LiLaS2 (P21/c) by DFT-r2SCAN → cell volume per atom 22 Å³ per atom
Ga6Ag2Sr (#71) by DFT-r2SCAN → cell volume per atom 21 Å³ per atom
InPdY2 (#123) by DFT-r2SCAN → cell volume per atom 24 Å³ per atom
Sc6MnIr5 (Cmmm) by DFT-r2SCAN → cell volume per atom 17 Å³ per atom
Sn4AlZn3Ba2 (#115) by DFT-r2SCAN → cell volume per atom 26 Å³ per atom
HfSc3C2Se2 (#156) by DFT-r2SCAN → cell volume per atom 16 Å³ per atom
ThCeCsTe6 (#38) by r2SCAN+rVV10 → cell volume per atom 38 Å³ per atom
SnZnAu2Li4 (#115) by DFT-r2SCAN → cell volume per atom 16 Å³ per atom
CoSc2Ge3 (#8) by DFT-r2SCAN → cell volume per atom 17 Å³ per atom
Cs3CmF6 (P21/c) by DFT-r2SCAN → cell volume per atom 25 Å³ per atom
In2PtPd6 (#69) by DFT-r2SCAN → cell volume per atom 16 Å³ per atom
Pt6CoHf (#123) by DFT-r2SCAN → cell volume per atom 15 Å³ per atom
Np2Sr2N5 (#46) by DFT-r2SCAN → cell volume per atom 17 Å³ per atom
AuRhSr2N (#123) by DFT-r2SCAN → cell volume per atom 22 Å³ per atom
Ag3Mg5 (#139) by DFT-r2SCAN → cell volume per atom 19 Å³ per atom
MgHf2Rh4Sn (R-3m) by DFT-r2SCAN → cell volume per atom 16 Å³ per atom
Ca3LaIr8 (P3m1) by DFT-r2SCAN → cell volume per atom 18 Å³ per atom
ordered Zr0.25Ti0.75Ir (#123) by DFT-r2SCAN → cell volume per atom 16 Å³ per atom
Li3LaPu2S6 (C2/m) by DFT-r2SCAN → cell volume per atom 22 Å³ per atom
Ta3LiO8 (#15) by DFT-r2SCAN → cell volume per atom 11 Å³ per atom [observed: volume 11.41 Å³/atom (diffraction)]
GaPd8Ge2 (#12) by DFT-r2SCAN → cell volume per atom 15 Å³ per atom
Na2Cu2SnS4 (C2/m) by DFT-r2SCAN → cell volume per atom 19 Å³ per atom
C8H8ClNO6 (#2) by r2SCAN+rVV10 → cell volume per atom 10 Å³ per atom [observed: volume 10.37 Å³/atom (223 K, diffraction)]
ZnCoFeNb (#216) by DFT-r2SCAN → cell volume per atom 13 Å³ per atom
CdTl2CsCl5 (#140) by r2SCAN+rVV10 → cell volume per atom 30 Å³ per atom
RuMo2Nb3 (#123) by DFT-r2SCAN → cell volume per atom 16 Å³ per atom
BiBa2 (#62) by r2SCAN+rVV10 → cell volume per atom 43 Å³ per atom
VPd6Cu (P4/mmm) by DFT-r2SCAN → cell volume per atom 14 Å³ per atom
RbLuSe2 (P63/mmc) by r2SCAN+rVV10 → cell volume per atom 29 Å³ per atom [observed: RbLuSe2 (R-3m): volume 29.06 Å³/atom (153 K, diffraction)]
C11H15CuN3O5 (#2) by r2SCAN+rVV10 → cell volume per atom 9 Å³ per atom
C14H11ClF3N (#2) by r2SCAN+rVV10 → cell volume per atom 10 Å³ per atom
Sn3Co2Ti3 (#189) by DFT-r2SCAN → cell volume per atom 17 Å³ per atom